Calculated properties

iridium monoboride (space group Cmcm) by r2SCAN → cell length a 3.990 Å, length of lattice vector b 5.851 Å, c-axis lattice parameter 3.935 Å, mass density 14.68 g/cm³, nearest-neighbor distance averaged over all atoms 2.102 Å, minimum atomic pair distance r_min 2.102 Å
wurtz-stannite Ag2CdSiS4, Tl dopant on a Cd site (Tl_Cd), 1 in 4 by r2SCAN → cell length a 7.791 Å, length of lattice vector b 6.999 Å, c-axis lattice parameter 6.638 Å, average distance from the impurity site to the 4 nearest atoms 2.802 Å, relative change in volume per atom 1.700 %
Li4SrAs2 (space group R-3m) by HSE06 → cell length a 4.391 Å, c-axis lattice parameter 24.00 Å, mass density 3.296 g/cm³, nearest-neighbor distance averaged over all atoms 2.671 Å, minimum atomic pair distance r_min 2.546 Å
Nb2Al (space group I4/mcm) by r2SCAN → cell length a 6.336 Å, c-axis lattice parameter 5.194 Å
Sm2CN2O2 (space group P-3m1) by PBEsol → cell length a 3.793 Å, c-axis lattice parameter 8.137 Å, mass density 6.103 g/cm³, nearest-neighbor distance averaged over all atoms 1.832 Å, minimum atomic pair distance r_min 1.234 Å [experiment: a = 3.828, c = 8.267 Å (powder X-ray diffraction)]
rock-salt barium monoxide, Cs dopant on a Ba site (Cs_Ba), 1 in 27 by r2SCAN → cell length a 5.553 Å, average distance from the impurity site to the 6 nearest atoms 3.003 Å, relative change in volume per atom 0.464 %
disilicon dinitride oxide (space group Cmc2_1) by r2SCAN → cell length a 8.888 Å, length of lattice vector b 5.502 Å, c-axis lattice parameter 4.856 Å [experiment: a = 8.872, b = 5.492, c = 4.849 Å (diffraction, on the paper's own axes)]
InAl5As4Sb2 (space group P3m1), Sn substituting for Al (site 4 of 5), 1 in 20 by r2SCAN → cell length a 4.184 Å, c-axis lattice parameter 20.70 Å, average distance from the impurity site to the 4 nearest atoms 2.747 Å, relative change in volume per atom 1.220 %
wolframite-type indium orthovanadate (space group P2/c), Te dopant on a vanadium site (Te_V), 1 in 4 by r2SCAN → cell length a 4.745 Å, length of lattice vector b 5.673 Å, c-axis lattice parameter 5.038 Å, average distance from the impurity site to the 6 nearest atoms 1.926 Å, relative change in volume per atom 2.813 %
BaPd2AsBi (space group Fmmm) by r2SCAN → cell length a 6.672 Å, length of lattice vector b 6.673 Å, c-axis lattice parameter 21.62 Å, mass density 8.752 g/cm³, nearest-neighbor distance averaged over all atoms 2.850 Å, average distance d_avg from Bi to the 6 nearest atoms 2.891 Å
L12 NbRh3, Si dopant on a Rh site (Si_Rh), 4.17% Si by PBEsol → cell length a 3.844 Å, average distance from the impurity site to the 12 nearest atoms 2.713 Å, relative change in volume per atom -0.090 %
TiCoNi6 (space group P4/mmm), Fe dopant on a Ni site (Fe_Ni) (site 1 of 2), 1 in 24 by r2SCAN → cell length a 5.011 Å, c-axis lattice parameter 3.538 Å, average distance from the impurity site to the 12 nearest atoms 2.515 Å, relative change in volume per atom 0.430 %
Pt2CuS4 (space group P2/m), Pd dopant on a Cu site (Pd_Cu), 1 in 4 by r2SCAN → cell length a 6.220 Å, length of lattice vector b 6.963 Å, c-axis lattice parameter 6.443 Å, average distance from the impurity site to the 4 nearest atoms 2.368 Å, relative change in volume per atom 0.834 %
SrSi2-type barium silicide, Re dopant on a Si site (Re_Si), 1 in 16 by r2SCAN → cell length a 6.744 Å, average distance from the impurity site to the 3 nearest atoms 2.386 Å, relative change in volume per atom 0.347 %
InGa5PAs5 (space group Pm) by r2SCAN → cell length a 6.992 Å, length of lattice vector b 4.035 Å, c-axis lattice parameter 9.879 Å
MgCd15Se8Te8 (space group P3m1) by HSE06 → cell length a 8.979 Å, c-axis lattice parameter 14.65 Å
TiW (space group R3), Sc dopant on a Ti site (Sc_Ti) (12-fold site), 1 in 16 by r2SCAN → cell length a 7.184 Å, c-axis lattice parameter 8.798 Å, average distance from the impurity site to the 12 nearest atoms 2.899 Å, relative change in volume per atom 0.729 %
Ba5V5O14 (space group P-3m1), Y dopant on a vanadium site (Y_V) (site 1 of 3), 1 in 5 by r2SCAN → cell length a 5.832 Å, c-axis lattice parameter 12.42 Å, average distance from the impurity site to the 6 nearest atoms 2.202 Å, relative change in volume per atom 5.351 %
rhombohedral BiFeO3 (space group R3c), Sb substituting for Fe, 1 in 8 by r2SCAN → cell length a 5.639 Å, c-axis lattice parameter 13.89 Å, average distance from the impurity site to the 6 nearest atoms 1.996 Å, relative change in volume per atom 2.390 %
SrAl2Se4 (space group Cccm), In dopant on an Al site (In_Al), 1 in 16 by r2SCAN → cell length a 6.261 Å, length of lattice vector b 11.03 Å, c-axis lattice parameter 11.07 Å, average distance from the impurity site to the 4 nearest atoms 2.582 Å, relative change in volume per atom 0.666 %
Ti4NiCo (space group P4/mmm) by PBEsol → cell length a 2.957 Å, c-axis lattice parameter 9.529 Å, mass density 6.159 g/cm³, nearest-neighbor distance averaged over all atoms 2.568 Å, average distance d_avg from Ni to the 8 nearest atoms 2.581 Å
Hf3SnSe6Te2 (space group Cm) by r2SCAN+D3(BJ) → cell length a 14.45 Å, length of lattice vector b 3.814 Å, c-axis lattice parameter 13.38 Å, mass density 6.994 g/cm³, nearest-neighbor distance averaged over all atoms 2.703 Å, lattice angle β of the conventional cell 117.0 deg
La8Sn5P (space group I-4), Pb dopant on a Sn site (Pb_Sn) (site 1 of 2), 1 in 10 by r2SCAN → cell length a 9.694 Å, c-axis lattice parameter 9.779 Å, average distance from the impurity site to the 8 nearest atoms 3.417 Å, relative change in volume per atom 0.209 %
Ga2AlAsSb2 (space group Cm) by r2SCAN → cell length a 14.04 Å, length of lattice vector b 4.242 Å, c-axis lattice parameter 5.983 Å
CsLaTe2 (space group P6_3/mmc) by r2SCAN → cell length a 4.763 Å, c-axis lattice parameter 17.84 Å
ZnC (space group P-3m1) by r2SCAN+D3(BJ) → cell length a 2.473 Å, c-axis lattice parameter 9.653 Å
Fe11Si5 (space group Pm-3m), Ru dopant on a Fe site (Ru_Fe) (next to 3 Fe and 5 Si), 1 in 22 by r2SCAN (remark: doubtful) → cell length a 5.619 Å, average distance from the impurity site to the 8 nearest atoms 2.478 Å, relative change in volume per atom 4.545 %
MgRh2Si (space group P4/mmm), In substituting for Mg, 1 in 8 by r2SCAN → cell length a 2.907 Å, c-axis lattice parameter 6.556 Å, average distance from the impurity site to the 14 nearest atoms 2.924 Å, relative change in volume per atom 1.576 %
Zr2Sn2S3Se5 (space group P3m1), As dopant on a Se site (As_Se) (site 2 of 5), 1 in 20 by r2SCAN+rVV10 → cell length a 3.754 Å, c-axis lattice parameter 24.23 Å, average distance from the impurity site to the 3 nearest atoms 2.673 Å, relative change in volume per atom -0.444 %
Ga5AlAs4Sb2 (space group Pmm2), P dopant on a Sb site (P_Sb) (next to 2 Al and 2 Ga), 12.5% P by HSE06 → cell length a 4.108 Å, length of lattice vector b 4.113 Å, c-axis lattice parameter 17.41 Å, average distance from the impurity site to the 4 nearest atoms 2.403 Å, relative change in volume per atom -1.526 %
KCNS (space group Pbcm) by PBEsol → cell length a 6.661 Å, length of lattice vector b 6.570 Å, c-axis lattice parameter 7.495 Å, mass density 1.968 g/cm³, nearest-neighbor distance averaged over all atoms 1.734 Å, minimum atomic pair distance r_min 1.193 Å [experiment: a = 6.66, b = 6.635, c = 7.58 Å (diffraction, on the paper's own axes), density 1.9 g/cm³ (293 K)]
Al3Te4 (space group C2/m) by rev-vdW-DF2 → cell length a 7.011 Å, length of lattice vector b 4.047 Å, c-axis lattice parameter 13.53 Å, mass density 5.194 g/cm³, nearest-neighbor distance averaged over all atoms 2.767 Å, average distance d_avg from Te to the 3 nearest atoms 2.779 Å